Calculated properties

Q: What does LAK give for Be2Nb [P6/mmm]?
A: The DOS within ~0.2 eV of E_F is 0.349 states/eV per atom and the ⟨v_F⟩ is 5.157 10⁵ m/s.

Q: What does r2SCAN+D3(BJ)-ATM give for CsLi2F3 [I4/mmm]?
A: The largest normal-mode wavenumber at the simulation cell's Brillouin-zone center is 442.9 1/cm.

Task: estimate the DFT-LDA result for Sr3Ca3SnS8 [R-3m].
Answer: directional harmonic mean hole mass ⟨1/m_h*⟩⁻¹ 0.538 m_0

Q: What does PET-OMat-S (machine-learned potential) give for Ga2SnTe [I-42d] (remark: without LO-TO splitting)?
A: The highest Γ-point phonon frequency is 221 1/cm.

Q: What does optB88-vdW give for Y2CoPdC [P4/mmm]?
A: The mean atomic volume is 17.7 Å³/atom.

Q: What does EAM (force field) give for Ti3MoCuNi [I4/mmm]?
A: The bulk modulus B is 132 GPa.

Task: estimate the SevenNet-l3i5 (machine-learned potential) result for ZrMnCo3Cu [R3m].
Answer: mean atomic volume 13.0 Å³/atom

Q: What does hybrid DFT (HSE06) give for TiSnTe [P4/nmm] (at the lattice parameters of ZrSnTe)?
A: The calculated band gap E_g is 0.00 eV.

Task: estimate the PBEsol+SOC result for Hf2VSSe5 [P3m1].
Answer: DOS within ~0.2 eV of E_F 0.277 states/eV per atom, largest atomic spin magnetic moment 1.248 μ_B and maximum absolute local orbital moment 0.016 μ_B

Q: What does DFT (r2SCAN) give for MnFe2Sn3 [Cmmm]?
A: The length of lattice vector a is 5.331 Å, the unit-cell edge length b is 9.344 Å, the unit cell dimension c is 4.524 Å, the ρ is 7.705 g/cm^3, the avg. NN distance r_NN is 2.688 Å and the average nearest-neighbor distance around Sn (CN = 6) is 2.721 Å.

Task: estimate the PBE0 result for Ca4OS3 [Pmn2_1] (remark: without LO-TO splitting).
Answer: highest Γ-point phonon frequency 379 1/cm

In the lab, Ga0.25Al0.75N (alloy, wurtzite, P63mc) shows a band gap of 5.25 eV (film, 300 K, deep-UV photoluminescence).
Q: What does PBEsol+D3(BJ) give for ordered Ga0.25Al0.75N [P-43m]?
A: The calculated direct band gap is 3.320 eV.

In the lab, NbC (Fm-3m) shows a band gap of 0 eV (a metal, no gap).
Task: estimate the r2SCAN+SOC result for NbC [Amm2].
Answer: calculated band gap E_g 0.00 eV

Task: estimate the PET-OMat-S+D3(BJ) (machine-learned potential) result for Au2N2C2SO [Pm] (+3% isotropic strain within the (001) plane) (remark: without LO-TO splitting).
Answer: highest Γ-point phonon frequency 2225 1/cm

Q: What does DFT (r2SCAN) give for ordered BeSiP0.5Sb1.5 [C2]?
A: The calculated band gap E_g is 0.77 eV.

Q: What does DFT (PBEsol) give for Rb2LiSb [Cmcm]?
A: The largest normal-mode wavenumber at the simulation cell's Brillouin-zone center is 435.3 1/cm.